Calculated properties

ordered Al0.5In0.5N (R-3m) (under uniaxial strain of +2.25% in the [0001] direction, other dimensions fixed) was studied in LDA, where its energy difference ΔE with respect to the unstrained lattice equals 7.505 meV atom⁻¹ and its uniaxial stress σ (positive in tension) equals 10.68 GPa.
Within PBE0@PBE, GeSi3O8 (P312) is found to have a calculated band gap E_g of 7.42 eV.
As measured, unstrained TiO2 (P42/mnm) has a volume of 10.40 Å³/atom (diffraction). rutile TiO2 (under biaxial strain of -3% in the (110) plane) was studied in vdW-DF2, where its atomic volume equals 10.6 A^3/atom.
Within WC, ordered Si0.5Sn0.5 (Fm-3m) is found to have an atomic volume of 21.8 A^3/atom.
Within GW (G₀W₀@PBEsol), Al1 Bi1 O3 (P6_3/mmc) is found to have a calculated band gap E_g of 2.22 eV.
Sr2ZnWO6 (P21/c) (+1.5% uniaxial strain along [010], other dimensions held) was studied in PBEsol (remark: doubtful), where its average electron effective mass equals 1.82 m0.
Measurements on GaP (F-43m) find a formation enthalpy of -0.5379 eV/atom (from red phosphorus). Within LDA, zinc-blende GaP (F-43m) is found to have a ΔH_f of -0.43 eV per atom.
A sheet of GeSe was studied in PBEsol (remark: doubtful), where its CBM depth below vacuum equals 3.48 eV.
ordered Hf0.75Ti0.25N (C2/m) (under biaxial strain of -0.75% in the (010) plane) was studied in PBE, where its maximum first-shell bond length around hafnium equals 2.281 Å and its strain along the (010) plane normal equals 0.519 %.
ordered Si0.5Ge0.5 (Cm) (ε_[100] = -1.5%, uniaxial) was studied in LDA, where its energy difference ΔE with respect to the unstrained lattice equals 2.171 meV atom⁻¹ and its uniaxial stress σ (positive in tension) equals -2.171 GPa.
Experiment gives unstrained CdGa2Te4 (defect chalcopyrite, I-4) a density of 5.77 g/cm³. Experiment gives unstrained CdGa2Te4 (thiogallate, I-4) a = 6.093, c = 11.81 Å. Within PBEsol, defect chalcopyrite CdGa2Te4 (I-4) (+3.6% biaxial strain in the (001) plane) is found to have a unit-cell parameter a of 6.312 Å, a cell parameter along the c axis of 11.32 Å, a crystal density of 5.614 g/cm³, an average nearest-neighbor distance ⟨d_NN⟩ of 2.670 Å, a minimum distance from Ga to its nearest neighbors of 2.642 Å and a maximum first-shell bond length around gallium of 2.646 Å.
Mn1 Ni4 Pd2 Pt1 (Pmmm) was studied in MACE-MPA-0 (machine-learned potential), where its Voigt–Reuss–Hill shear modulus equals 79.99 GPa and its aggregate Young's modulus Y (VRH) equals 209.5 GPa.